According to PET-OMat-S (machine-learned potential), rhombohedral SnSc₂Se (R-3m) has a lowest optical phonon at the zone centre (negative if imaginary) of 99.82 cm⁻¹.
At the TM level, tetragonal NiMoTi₂ (P4/mmm) shows a volume of 14.5 Å³/atom.
At the MACE-MPA-0 (machine-learned potential) level, trigonal ordered Ba₀.₅Sr₀.₅ZnGe (P-3m1) shows a lowest optical phonon at the zone centre (negative if imaginary) of 64.04 cm⁻¹.
According to r²SCAN, trigonal NbCu₂As₂ (P-3m1) has a density of states within about 0.2 eV of the Fermi level of 0.620 states/eV per atom.
At the AM05 level, rhombohedral GaVO₃ (R-3) (on the lattice of VAlO3) shows a density of states within about 0.2 eV of the Fermi level of 0.581 states/eV per atom, a spin polarisation near the Fermi level of 98.49 % and a largest spin moment on one atom of 1.770 μB.
According to HSE, tetragonal InAgCa₂Te₄ (I-42m) (remark: doubtful) has a hole mass (harmonic mean over directions) of 1.539 m_e.
According to PET-MAD-S 1.6+D3(BJ) (machine-learned potential), rhombohedral ordered Cd₀.₈Hg₀.₂Te (R3m) has a volume of 34.6 Å³/atom.
According to GGA-PBEsol, hexagonal HfScN (P-6m2) has an elastic constant C33 of 244.2 GPa, an elastic constant C44 of 48.68 GPa, a Drude plasma energy (mean over directions) of 2.386 eV, a Drude plasma energy (in the basal plane) of 2.612 eV, a Drude plasma energy (along c) of 1.853 eV and a resistivity times mean free path, ρλ (mean over directions) of 28.21 10⁻¹⁶ Ω m².
In the lab, unstrained ZnO (zinc blende, F-43m) shows a band gap of 3.27 eV. According to GGA-PBEsol, ZnO (F-43m) (+1.2% uniaxial strain along [001]) has a calculated smallest direct gap of 0.561 eV.
According to GGA-PBEsol, Sr6Mg3ZnCu2 (Cmmm) has a longitudinal speed of sound in a polycrystal of 3.612 km/s, a transverse speed of sound in a polycrystal of 2.107 km/s and an elastic Debye temperature of 223.3 K.
At the r²SCAN level, monoclinic InB₂NSb₂ (Cm) shows a mean distance from the B site to its first shell of neighbours of 1.541 Å.
According to GGA-PBEsol, HfMoSn2S8 (C2/m) has a lowest optical phonon at the zone centre (negative if imaginary) of -67.76 cm⁻¹.
At the r²SCAN+SOC level, tetragonal Zn₄PdIr₂ (I4/mmm) shows a density of states within about 0.2 eV of the Fermi level of 0.227 states/eV per atom.
At the MGGAC level, orthorhombic ordered BaS₀.₇₅Te₀.₂₅ (Pmmm) shows a calculated band gap of 2.50 eV.
At the r²SCAN level, hexagonal Ag₂Zn₃Sr (P6/mmm) (on the lattice of SrAu3Ag2) shows a mean distance to the nearest neighbour of 2.897 Å and a mean distance from the Zn site to its 8 nearest neighbours of 2.829 Å.
According to r²SCAN, RuAuF6 (R-3) (remark: not the ground state) has a net moment of 0.38 μB/atom.
At the GGA-PBEsol level, rhombohedral ordered Hg₀.₆Mg₀.₄Se (R3m) shows a lowest optical phonon at the zone centre (negative if imaginary) of 18.14 cm⁻¹.
According to HISS+SOC, SrSn4S5 (Immm) has a calculated band gap of 0.59 eV.
According to PET-OMAD-S (machine-learned potential), SrZnHgAl2 (Cmcm) has an energy of formation of -0.34 eV/atom.
According to GGA-PBEsol, tetragonal Cu₂RhMo (P4/mmm) (on the lattice of TiRhCu2) has a density of states within about 0.2 eV of the Fermi level of 1.185 states/eV per atom, a mean Fermi velocity of 2.991 10⁵ m/s, a Drude plasma energy (mean over directions) of 5.584 eV, a Drude plasma energy (in the basal plane) of 6.150 eV, a Drude plasma energy (along c) of 4.231 eV and a resistivity times mean free path, ρλ (mean over directions) of 6.181 10⁻¹⁶ Ω m².
Experiment gives unstrained AlY2Si2 (Immm) a volume of 20.17 Å³/atom (diffraction). At the LDA level, orthorhombic AlY₂Si₂ (Immm) (-0.5% biaxial strain in the (001) plane) shows a volume of 19.2 Å³/atom.
According to r²SCANh, trigonal AlGaInN₃ (P3m1) (at 10 GPa) has a calculated band gap of 2.04 eV.
According to AM05, monoclinic KO₂F₂ (C2/m) (remark: doubtful: it relaxed to a cell whose proportions differ from the given one's by over 8%; without LO-TO splitting) has a top optical phonon of 1576 cm-1.
At the r²SCAN level, Ta2Nb2Pt (Cm) (+3.6% uniaxial strain along [010], other dimensions held) (remark: without LO-TO splitting) shows a top optical phonon of 227 cm-1.